Ir₈Ru [I4/mmm, #139], +3% uniaxial strain along [100] by r2SCAN → c-axis lattice parameter 3.804 Å, ρ 20.95 g/cm³, mean NN distance 2.699 Å, shortest Ru–neighbor distance in the first coordination shell 2.704 Å, maximum first-shell bond length around ruthenium 2.781 Å, strain averaged over the two transverse directions -0.678 %
Nb₃S₄Se₂ [P3m1, #156] by r2SCAN+D3(BJ) (remark: doubtful) → c-axis lattice parameter 19.05 Å
HfO₈Zr₃ [I4̄2m, #121], +0.75% biaxial strain in the (100) plane by r2SCAN → c-axis lattice parameter 10.51 Å, ρ 7.073 g/cm³, mean NN distance 2.063 Å, shortest O–neighbor distance in the first coordination shell 2.047 Å, maximum first-shell bond length around oxygen 2.087 Å, ε_zz (z normal to the (100) plane) -0.311 %
scheelite-type LuVO4 [I41/a], +3% uniaxial strain along [110] by r2SCAN → c-axis lattice parameter 10.91 Å, ρ 6.988 g/cm³, mean NN distance 1.826 Å, shortest Lu–neighbor distance in the first coordination shell 2.303 Å, maximum first-shell bond length around lutetium 2.351 Å, strain averaged over the two transverse directions -1.045 %; vs measured: LuVO4 (zircon-type, I41/amd): density 6.266 g/cm³ (single crystal, 296 K, X-ray density, single-crystal X-ray diffraction)
hafnium silicon selenide [P4/nmm, #129], +1% biaxial strain in the (100) plane by r2SCAN → c-axis lattice parameter 8.416 Å, ρ 8.648 g/cm³, mean NN distance 2.686 Å, shortest Si–neighbor distance in the first coordination shell 2.553 Å, maximum first-shell bond length around silicon 2.785 Å, ε_zz (z normal to the (100) plane) -0.710 %; vs measured: unstrained HfSiSe (tetragonal, P4/nmm): a = 3.63, c = 8.32 Å, density 8.65 g/cm³ (X-ray density)
Nb4GaC2 [R-3m], -1% uniaxial strain along [11-20] by r2SCAN → c-axis lattice parameter 35.45 Å, ρ 7.721 g/cm³, mean NN distance 2.273 Å, shortest Ga–neighbor distance in the first coordination shell 2.841 Å, maximum first-shell bond length around gallium 3.137 Å, strain averaged over the two transverse directions 0.289 %
Cl₆PdSr [R3̄m, #166] by r2SCAN+D3(BJ) → c-axis lattice parameter 7.591 Å, ρ 3.402 g/cm³, mean NN distance 2.412 Å
BaCu2O2 [I41/amd], +1% biaxial strain in the (001) plane by r2SCAN (remark: doubtful) → c-axis lattice parameter 9.976 Å, shortest Ba–neighbor distance in the first coordination shell 2.614 Å; vs measured: unstrained BaCu2O2 (I41/amd): a = 5.722, c = 10.064 Å (diffraction)
CrFe₄V₅ [P4/mmm, #123] by PBEsol (remark: doubtful: the run may have ended in a false, metastable or unconverged electronic or spin state) → c-axis lattice parameter 14.18 Å
Ge2Sn3S6Se4 [P3m1] by r2SCAN+D3(BJ) (remark: doubtful) → c-axis lattice parameter 30.03 Å
C₃SiTaV [P3m1, #156], +0.5% uniaxial strain along [1-100] by r2SCAN → c-axis lattice parameter 8.144 Å, ρ 6.821 g/cm³, mean NN distance 1.945 Å, shortest Si–neighbor distance in the first coordination shell 1.916 Å, maximum first-shell bond length around silicon 1.934 Å, strain averaged over the two transverse directions -0.115 %
alpha-mercuric sulfide by HSE06+D3 → c-axis lattice parameter 9.620 Å, ρ 7.595 g/cm³, mean NN distance 2.366 Å, shortest S–neighbor distance in the first coordination shell 2.366 Å, maximum first-shell bond length around sulfur 2.366 Å; vs measured: a = 4.149, c = 9.495 Å (cinnabar, 298 K, X-ray diffraction), density 8.19 g/cm³ (cinnabar)